Calculated properties

With r²SCAN, we obtain for a (1 0 0) slab of tetragonal SrRu₂As₂ (I4/mmm) (film thickness 8.3 Å) a density of electronic states g(E) within roughly 0.2 eV on either side of the Fermi level of 0.747 states/eV per atom.

Calculations on a (0 0 1) slab of B20 MnSi (film thickness 8.9 Å) with PET-OMat-S (machine-learned potential) yield a specific surface energy of 2.1 J/m².

Calculations on a (101̄0) slab of rhombohedral NiFe (R3̄m) (film thickness 5.0 Å) with PBEsol yield a density of electronic states g(E) within roughly 0.2 eV on either side of the Fermi level of 1.080 states/eV per atom, a spin polarization near E_F of -67.14 % and a largest single-site spin moment (m_max) of 2.825 Bohr magnetons.

With PET-OMat-S (machine-learned potential), we obtain for a neutral Geᵢ center in tetragonal PbGeSi₁₄ (P4̄2m) (32-atom simulation cell, with respect to the elemental phases) a formation energy E_f of 2.8 eV.

Calculations on hexagonal Ta₂CSe (P6̄m2) with PBE yield a single-crystal elastic constant C13 of 123.3 GPa, a single-crystal elastic constant C33 of 472.5 GPa, a single-crystal elastic constant C44 of 158.5 GPa, a ν (Hill average) of 0.235, a longitudinal sound speed in the polycrystalline material of 5.584 km s⁻¹ and an aggregate shear-wave velocity V_S of 3.286 km s⁻¹.

Calculations on hexagonal TiNbN₂ (P6̄m2) with MACE-MPA-0 (machine-learned potential) (remark: without LO-TO splitting) yield an ω_max(Γ) of 629 1/cm.

Calculations on monoclinic HfZr₄C₂N₃ (Cm) with PBE yield a lattice parameter a of 5.683 Å, a lattice constant b of 3.278 Å and a lattice constant c of 13.49 Å.

Calculations on a (112̄0) slab of trigonal SrMg₂Bi₂ (P3̄m1) (film thickness 9.6 Å) with PET-MAD-S 1.6+D3(BJ) (machine-learned potential) yield a specific surface energy of 0.7 J/m².

As measured, the (110) surface of ZnTe (F-43m) has an ionisation energy of 5.76 eV ((110) face). Calculations on a (1 1 0) slab of ZnTe (film thickness 4.3 Å) with PBE yield an ionisation energy of 5.3 eV.

Calculations on a neutral V_Mn center in tetragonal CsMn₂P₂ (I4/mmm) (25-atom supercell) with PBEsol yield an average nearest-neighbor outward relaxation at the defect site of -0.133 Å and a displacement d_max of the most displaced host atom of 0.186 Å.

With PBEsol, we obtain for the (111) surface of fluorite-type CoSi2 (Fm-3m) (9.2 Å film) a calculated band gap of 0.0 eV.

Measurements on SiO2 (amorphous) find a mean surface energy of 0.259 J/m² (296 K, surface in air, HF solution calorimetry). With PBE, we obtain for a (1 0 0) slab of tetragonal SiO₂ (I4₁/amd) (film thickness 3.5 Å) a specific surface energy of 0.8 J/m².